ordered MgGe0.5Si0.5N2 in Pc, No. 7 by DFT-LDA → a 5.049 Å, lattice constant b 5.352 Å, unit-cell edge length c 8.212 Å, density ρ 3.889 g cm⁻³, average nearest-neighbor distance 1.832 Å, cell angle beta (conventional cell) 127.8 °
TaRuIrCo in Pmmm, -0.8% uniaxial strain along [100] by r2SCAN meta-GGA → a 3.738 Å, lattice constant b 3.815 Å, unit-cell edge length c 3.865 Å, density ρ 16.06 g cm⁻³, average nearest-neighbor distance 2.671 Å, minimum first-shell distance around Ru 2.671 Å
Ti2CdGeO6 in R3, No. 146 by DFT (PBE) → a 5.179 Å, unit-cell edge length c 16.25 Å, density ρ 4.971 g cm⁻³, average nearest-neighbor distance 1.971 Å
MgZnO2 in P3m1, +0.8% biaxial strain in the (0001) plane by DFT (PBE) → a 3.322 Å, unit-cell edge length c 15.52 Å, density ρ 4.089 g cm⁻³, average nearest-neighbor distance 2.002 Å, minimum first-shell distance around Zn 2.005 Å, maximum first-shell bond length around zinc 2.025 Å
InNa3 in I4/mmm, No. 139, at 2 GPa by DFT (PBEsol) → a 4.666 Å, unit-cell edge length c 9.469 Å, density ρ 2.961 g cm⁻³, average nearest-neighbor distance 3.299 Å, minimum first-shell distance around Na 3.299 Å, maximum first-shell bond length around sodium 3.324 Å
rock-salt lithium chloride by r2SCAN meta-GGA → a 5.091 Å, density ρ 2.134 g cm⁻³, average nearest-neighbor distance 2.546 Å, minimum first-shell distance around Li 2.546 Å, maximum first-shell bond length around lithium 2.546 Å [lab value: a = 5.13 Å (rock-salt (B1), 298 K), density = 2.068 g/cm³ (rock salt, 295 K, X-ray density)]
tungsten trioxide in Pbca, No. 61, +2% uniaxial strain along [001] by DFT (PBE) → a 7.538 Å, lattice constant b 7.786 Å, unit-cell edge length c 7.872 Å, density ρ 6.667 g cm⁻³, average nearest-neighbor distance 1.820 Å, minimum first-shell distance around O 1.788 Å [lab value: unstrained WO3 (P21/c): density = 7.16 g/cm³]
Cu2La in P6/mmm, No. 191, -1.5% biaxial strain in the (11-20) plane by DFT (PBEsol) → a 4.248 Å, unit-cell edge length c 3.686 Å, density ρ 7.555 g cm⁻³, average nearest-neighbor distance 2.650 Å, minimum first-shell distance around La 3.044 Å, maximum first-shell bond length around lanthanum 3.102 Å [lab value: unstrained Cu2La (P6/mmm): a = 4.346, c = 3.82 Å (300 K, powder X-ray diffraction)]
Y4As2S3 in P-6m2, No. 187 by r2SCAN meta-GGA → a 8.261 Å, unit-cell edge length c 3.898 Å, density ρ 4.337 g cm⁻³, average nearest-neighbor distance 2.749 Å
ordered WS0.5Se1.5 in P3m1, No. 156 by rev-vdW-DF2 → a 3.268 Å, unit-cell edge length c 12.92 Å, density ρ 8.848 g cm⁻³, average nearest-neighbor distance 2.504 Å, minimum first-shell distance around W 2.430 Å, maximum first-shell bond length around tungsten 2.547 Å
TaBiBa2O6 in I4/m, No. 87, +2.4% uniaxial strain along [001] by DFT-LDA → a 5.887 Å, unit-cell edge length c 8.790 Å, density ρ 8.292 g cm⁻³, average nearest-neighbor distance 2.162 Å, maximum first-shell bond length around barium 2.949 Å, mean transverse normal strain -0.702 %
cubic potassium hexachlorostannate in Fm-3m, No. 225 by DFT (PBE) → a 10.24 Å, density ρ 2.537 g cm⁻³, average nearest-neighbor distance 2.723 Å, minimum first-shell distance around Cl 2.467 Å, maximum first-shell bond length around chlorine 2.467 Å [lab value: a = 9.99 Å (K2PtCl6 type (J1_1)), density = 2.7 g/cm³ (cubic I1_1)]
Ba2FeNbO6 in P4/mmm, -1.5% biaxial strain in the (001) plane by DFT (PBEsol) (remark: not the ground state) → a 3.931 Å, unit-cell edge length c 8.371 Å, density ρ 6.667 g cm⁻³, average nearest-neighbor distance 2.123 Å, minimum first-shell distance around Fe 1.966 Å, maximum first-shell bond length around iron 2.217 Å
3C-silicon carbide in F-43m, No. 216, at 10 GPa by DFT (PBE) → a 4.324 Å, density ρ 3.294 g cm⁻³, average nearest-neighbor distance 1.872 Å, d_min(Si–any atom) 1.872 Å [lab value: SiC (3C, F-43m) at ambient pressure: a = 4.36 Å (300 K); SiC (F-43m) at ambient pressure: density = 3.18 g/cm³ (whiskers, mostly beta)]
MgBaTe2O7 in Ama2, No. 40, -1.5% uniaxial strain along [100] by r2SCAN meta-GGA → a 5.489 Å, lattice constant b 15.37 Å, unit-cell edge length c 7.327 Å, density ρ 5.681 g cm⁻³, average nearest-neighbor distance 1.985 Å, minimum first-shell distance around O 1.848 Å [lab value: MgBaTe2O7 (Ama2): a = 5.558, b = 15.215, c = 7.307 Å (296 K, diffraction, on the paper's own axes)]
Cu3Rh in Cmmm, No. 65, +0.75% biaxial strain in the (001) plane by DFT (PBEsol) → a 5.246 Å, lattice constant b 7.194 Å, unit-cell edge length c 2.573 Å, density ρ 10.04 g cm⁻³, average nearest-neighbor distance 2.571 Å, minimum first-shell distance around Rh 2.571 Å